DFT results

ordered ReSe₀.₅Te₁.₅ (P3m1) by LDA (VWN) (remark: doubtful) → maximum local spin moment 0.000 μB
Nb₅P₆ (P6₃/mcm), -0.75% biaxial strain parallel to (0001) by PBEsol → mean atomic volume 16.3 Å³/atom
LuYAl₂O₆ (Imm2) by r²SCAN → lowest zone-center optical phonon frequency (negative if imaginary) 79.82 cm⁻¹
BePdF₆ (R3̄), -3.6% biaxial strain parallel to (0001) by GW (G0W0@PBE) → computed energy gap 3.78 eV
monoclinic tungsten(VI) oxide (P2₁/c), +2.4% biaxial strain in (100), no Poisson relaxation by PBEsol → strain energy per atom 8.320 meV per atom, mean in-plane stress σ_∥ (positive = tensile) 5.251 GPa
Mg₂Cd₂Zn₃O₇ (R3m) by SevenNet-0 (machine-learned potential) → formation enthalpy -1.64 eV per atom
sinoite (disilicon dinitride oxide), +1% strain applied along the [001] axis by PBEsol → lattice parameter a 8.918 Å, cell length b 5.516 Å, c-axis lattice parameter 4.916 Å, D_calc 2.751 g/cm³, ⟨d_NN⟩ 1.672 Å, shortest O–neighbor distance in the first coordination shell 1.633 Å [measured: Si2N2O (Cmc21): a = 8.872, b = 5.492, c = 4.849 Å (diffraction, on the paper's own axes); unstrained Si2N2O (orthorhombic, Cmc21): density = 2.81 g/cm³ (theoretical density)]
Cr2OTeI2 (Pmm2) by r²SCAN → magnetic moment per atom 1.03 μ_B/atom